DFT results

Calculations on Na2MnCl4 in Pbam with GGA-PBE yield a formation energy from the elements of -1.54 eV atom⁻¹.
Calculations on PtF4 in Fdd2 with optB88-vdW (remark: doubtful: it relaxed to a cell whose proportions differ from the given one's by over 8%) yield a formation energy from the elements of -1.44 eV atom⁻¹. In the lab, it shows a formation enthalpy of -681.2 kJ/mol (at 298 K, by solution calorimetry).
With revTPSS, we obtain for Cs2PdHgCl6 in I4/mmm (remark: doubtful: it includes the strain energy of another functional's geometry) a formation energy from the elements of -1.18 eV atom⁻¹.
Calculations on Ba2HfRuO6 in P4/mmm with r²SCAN (remark: not the ground state) yield a formation energy from the elements of -2.90 eV atom⁻¹.